Simulation summary

SiTe (Cmc2_1)
functional: r²SCAN+rVV10
V/N: 28.7 Å³/atom

perovskite LiNiH3
functional: DFT-LDA
V/N: 6.4 Å³/atom

calcium iridium silicide (Ca2Ir3Si) (R-3m)
functional: DFT (PBEsol)
V/N: 16.9 Å³/atom

zinc-blende ZnS (F-43m), +2% (110) biaxial strain
functional: Stillinger-Weber (force field)
V/N: 20.2 Å³/atom
experimental value: unstrained ZnS (F-43m): volume = 20.51 Å³/atom (diffraction)

MgLuNO (Pmma)
functional: MACE-MPA-0 (machine-learned potential)
V/N: 13.7 Å³/atom

CuBS2 (I-42d), uniaxial [110] strain of -0.5%
functional: PET-OMat-S (machine-learned potential)
V/N: 14.2 Å³/atom

Cs2Au2ZrS3Se (P1)
functional: optB88-vdW
V/N: 29.5 Å³/atom

SnGeO4 (P2_1/c)
functional: DFT-LDA
V/N: 9.6 Å³/atom